{"formula": "AuCl₃", "sg": "P2₁/c", "case": "at 1.5 GPa", "experiment": "AuCl3 (P21/c) at ambient pressure: volume 26.81 Å³/atom (diffraction)", "xc": "rev-vdW-DF2", "cell volume per atom [A^3/atom]": 24.0}
{"formula": "Ag₇Ge", "sg": "Fm3̄m", "case": "under biaxial strain of +1% in the (001) plane", "xc": "GFN1-xTB (tight binding)", "cell volume per atom [A^3/atom]": 18.7}
{"formula": "HfPdNi₂Si₄", "sg": "Pm", "case": "uniaxially strained by +1.2% along [001]", "xc": "PBEsol", "cell volume per atom [A^3/atom]": 13.6}
{"formula": "Hf₅C₄O", "sg": "R3̄m", "xc": "r²SCAN", "cell volume per atom [A^3/atom]": 12.4}